DFT results

HSE06 hybrid DFT predicts that LaCeH2Cl4 (No. 187) has a calculated minimum direct band gap of 4.34 eV.
r2SCAN meta-GGA gives ErPN2 (No. 11) (remark: 4f levels left out) a calculated minimum direct band gap of 0.47 eV.
r2SCAN meta-GGA gives CaMg2Ti2O7 (Cmc21) a calculated minimum direct band gap of 3.04 eV.
HSE06 hybrid DFT gives BaV(PO4)2 (No. 12) a calculated minimum direct band gap of 3.15 eV.
GW (G0W0 from r2SCAN) gives HgGa4P4Se (No. 160) a calculated minimum direct band gap of 1.75 eV, a quasi-particle pole strength at the valence band top of 0.77, a quasiparticle renormalization factor Z at the CBM of 0.79, a calculated band gap in the presence of spin-orbit coupling of 1.65 eV and a calculated minimum direct band gap with spin-orbit coupling of 1.65 eV.
HSE06 hybrid DFT predicts that CaMgNbO4F (No. 15) has a calculated minimum direct band gap of 6.35 eV and a calculated band gap in the presence of spin-orbit coupling of 6.35 eV.
HSE06 hybrid DFT gives KMgBr2Cl (No. 11) a calculated minimum direct band gap of 5.58 eV and a calculated band gap in the presence of spin-orbit coupling of 5.47 eV.
HSE06 hybrid DFT predicts that As2Se2Cl (No. 2) has a calculated minimum direct band gap of 2.26 eV and a calculated band gap in the presence of spin-orbit coupling of 2.17 eV.
HSE06 hybrid DFT gives double perovskite La2CuIrO6 (No. 14) a calculated minimum direct band gap of 0.95 eV.
HSE06 hybrid DFT gives BaSnO3 (Pnma) a calculated minimum direct band gap of 4.12 eV, a calculated band gap in the presence of spin-orbit coupling of 4.00 eV and a calculated minimum direct band gap with spin-orbit coupling of 4.12 eV. In experiments on BaSnO3 (cubic perovskite, Pm-3m), the smallest direct gap is 3.57 eV (single crystal, 300 K, STEM-EELS). In experiments on BaSnO3 (perovskite, Pm-3m), the band gap is 3.2 eV.
HSE06 hybrid DFT gives Ba4PuS6 (No. 167) a calculated minimum direct band gap of 2.26 eV.
HSE06 hybrid DFT gives spinel ZnCo2O4 a calculated minimum direct band gap of 4.04 eV and a calculated band gap in the presence of spin-orbit coupling of 3.95 eV. Experiment gives ZnCo2O4 (Fd-3m) a band gap of 1.3 eV (film, x-ray photoemission and absorption with optical spectroscopy). Experiment gives ZnCo2O4 (Fd-3m) an optical gap of 2.26 eV (film, optical transmission).
HSE06 hybrid DFT predicts that GdTbZn2As2O2 (P4mm) (remark: 4f levels left out) has a calculated minimum direct band gap of 1.76 eV.
r2SCAN+rVV10 gives PaSnBr6 (No. 12) a calculated minimum direct band gap of 1.10 eV and a calculated band gap in the presence of spin-orbit coupling of 0.95 eV.
HSE06 hybrid DFT gives Ba2MgMo4O10(SeO3)4 (No. 1) a calculated minimum direct band gap of 1.98 eV.
HSE06 hybrid DFT gives InSe (No. 12) a calculated minimum direct band gap of 1.94 eV and a calculated band gap in the presence of spin-orbit coupling of 1.87 eV. Measurements on InSe (layered) find a smallest direct gap of 1.42 eV (optical). Measurements on InSe (phase not stated) find a band gap of 1.26 eV (bulk).